PBE0 gives CrB-type YSi (Cmcm) a cell volume per atom of 21.5 Å3/atom. DFT-LDA predicts that BaNd₂ZnO₅ (I4/mcm, No. 140) has an ε_s of 23.3. In the lab, it shows a static permittivity of 22.6 (ceramic, at 8.9 GHz). revTPSS predicts that YMnO₃ (P6₃cm, No. 185) has a spin magnetic moment of Mn of 3.08 μB. When it is measured, the ordered moment is 3.09 μB (for Mn, at 1.5 K, by neutron diffraction, on a powder). GGA-PBEsol gives full-Heusler Co₂FeSi a lattice parameter a of 5.552 Å. Experiment gives Co2FeSi (Fm-3m) a = 5.64 Å (298 K). rVV10 predicts that K₂Hg₃Sn₂S₈ (Aea2, No. 41) has a lattice parameter a of 19.785 Å, a unit cell dimension b of 9.981 Å and a cell parameter along the c axis of 8.487 Å. In experiments on it, a = 19.563, b = 9.853, c = 8.467 Å (293 K, diffraction, on the paper's own axes). DFT-LDA gives B3 AlAs a ΔH_f of -0.47 eV per atom. Experiment gives it a formation enthalpy of -120 kJ/mol (298 K, thermochemical tables). r²SCAN+rVV10 gives α-Ge a polycrystalline shear modulus G of 55.5 GPa, an aggregate Young's modulus of 133 GPa, a ν_iso of 0.201, an elastic modulus C11 of 129 GPa, an elastic modulus C12 of 46.8 GPa and an elastic modulus C13 of 46.8 GPa. Experimentally, it has a shear modulus of 54.8 GPa, a Young's modulus of 131.6 GPa (isotropic aggregate from single-crystal elastic data), a Poisson's ratio of 0.28, a C11 of 128.53 GPa (single crystal, 293 K, high purity) and a C12 of 47.9 GPa (diamond, single crystal). BLYP predicts that sursassite Mn₂Al₃Si₃O₁₁(OH)₃ has a lattice parameter a of 8.848 Å, a unit cell dimension b of 5.858 Å, a cell parameter along the c axis of 9.879 Å and a unit cell parameter beta of 109.69 degrees. r²SCAN+rVV10 gives Ba3Gd2P4S16 (Pbcn) a cohesive energy (E_c) of 4.54 eV per atom. SCAN predicts that alpha-BiB₃O₆ has a polycrystalline shear modulus G of 33.1 GPa, an aggregate Young's modulus of 82.2 GPa, a ν_iso of 0.243, an elastic modulus C11 of 225 GPa, an elastic modulus C12 of 64.8 GPa and an elastic modulus C13 of 71.8 GPa. r²SCAN+rVV10 gives Cs (Im3̄m, No. 229) an elastic modulus C33 of 2.4 GPa, an elastic modulus C44 of 1.3 GPa and an elastic modulus C66 of 1.3 GPa. Measurements on Cs (Im-3m) find a C44 of 1.5 GPa (bcc, 298 K). HSE gives BaPd(IO3)4 (P1) a cell volume per atom of 17.5 Å3/atom. In experiments on it, the volume is 16.60 Å³/atom (293 K, diffraction).